Simulation summary

rutile MgF2 (P42/mnm), at 6 GPa / PBE+D3(BJ) / mean electron mass 0.53 m_e
wurtzite zinc monoxide, at 5 GPa / PBE / mean electron mass 0.16 m_e; vs observed: ZnO (P63mc) at ambient pressure: electron mass = 0.3 m_e
trigonal GaSrGeH (P3m1) / PBEsol (remark: doubtful) / mean electron mass 0.25 m_e
calcite calcium carbonate (R3̄c) / PBEsol / mean electron mass 1.75 m_e